Calculated properties

We ran PBE on ZnO (F-43m) (remark: without LO-TO splitting) and found that its ω$_{max}$(Γ) is 363 cm^-1. In the lab, ZnO (P63mc) shows a highest zone-centre phonon of 552 cm⁻¹ (the silent B1 mode, at 10 K, by inelastic neutron scattering, on a single crystal). We ran vdW-DF-C09 on hexagonal TaNbN$_{2}$ (P$\bar{6}$m2) (at the lattice parameters of TaNbC$_{2}$) (remark: doubtful) and found that its electronic DOS in a window of about ±0.2 eV centered on the Fermi energy is 0.090 states/eV per atom. We ran PBE+D3(BJ) on Ag (under 10 GPa) and found that its volume is 16 Å3/atom. In the lab, Ag (Fm-3m) at ambient pressure shows a volume of 17.05 Å³/atom (293 K, diffraction). We ran MS2 on GaP (under 1 GPa) and found that its volume is 20 Å3/atom. As measured, GaP (F-43m) at ambient pressure has a volume of 20.24 Å³/atom (diffraction). When rhombohedral AlBN$_{2}$ (R3m) (biaxially strained by +1.6% in the (0001) plane) is calculated with GW (G0W0 from PBE), the calculated energy band gap is 4.7 eV. We ran r2SCAN on trigonal AgCuAl (P3m1) and found that its lowest ω$_{opt}$(Γ) (< 0 if imaginary) is 79.20 cm^-1. We ran r2SCAN on Pt (under 5 GPa) and found that its electronic DOS in a window of about ±0.2 eV centered on the Fermi energy is 1.693 states/eV per atom, its mean Fermi velocity ⟨v$_{F}$⟩ is 4.499 10⁵ m/s, its ħω_p (directional average) is 9.019 eV and its direction-averaged ρλ is 3.553 10⁻¹⁶ Ω m². As measured, Pt (Fm-3m) at ambient pressure has a plasma energy of 6.6 eV (300 K, infrared Drude fit). When bcc V (biaxially strained by +1.5% in the (110) plane) is calculated with PBEsol, the ρ is 6.479 g/cm3, the mean nearest-neighbour distance is 2.539 Å, the minimum first-shell distance around V is 2.539 Å, the longest V bond length in the first coordination shell is 2.600 Å and the strain perpendicular to the (110) plane is -2.090 %. Measurements on unstrained V (bcc, Im-3m) find a density of 6.1 g/cm³. We ran PBEsol on tetragonal Ru$_{3}$Ag (P4/mmm) and found that its unit-cell edge length a is 2.688 Å, its cell length c is 7.851 Å, its ρ is 12.04 g/cm3 and its mean nearest-neighbour distance is 2.643 Å. We ran SevenNet-0 (machine-learned potential) on tetragonal TaAgCuAl (P4mm) (remark: doubtful: it relaxed to a cell whose proportions differ from the given one's by over 8%) and found that its lowest ω$_{opt}$(Γ) (< 0 if imaginary) is 114.3 cm^-1. We ran PBEsol on cubic Mg$_{2}$Ge (under 1.5 GPa) and found that its volume is 21 Å3/atom. When AlB2-type VB$_{2}$ is calculated with PBE, the volume is 8 Å3/atom. When it is measured, the volume is 7.93 Å³/atom (295 K, diffraction). When AlB2-type NbB$_{2}$ (biaxially strained by +1% in the (11$\bar{2}$0) plane) is calculated with PBEsol, the volume is 9 Å3/atom. When cubic Al$_{4}$As$_{3}$P (P$\bar{4}$3m) is calculated with PET-OMAD-S (machine-learned potential), the speed of sound (longitudinal, polycrystalline) is 5.955 km s⁻¹, the polycrystalline shear wave velocity is 3.307 km s⁻¹ and the θ$_{D}$ from the mean sound velocity is 389.9 K. We ran PBEsol on B1 TiC (biaxially strained by +2.4% in the (001) plane, cell otherwise fixed) and found that its mean nearest-neighbour distance is 2.147 Å, its minimum first-shell distance around C is 2.147 Å and its longest C bond length in the first coordination shell is 2.198 Å. We ran r2SCAN on tetragonal K$_{2}$PtBr$_{4}$ (P4/mmm) (biaxially strained by +2% in the (001) plane, cell otherwise fixed) and found that its E$_{strain}$ is 2.488 meV per atom and its average in-plane normal stress (+ tensile, − compressive) is 0.606 GPa.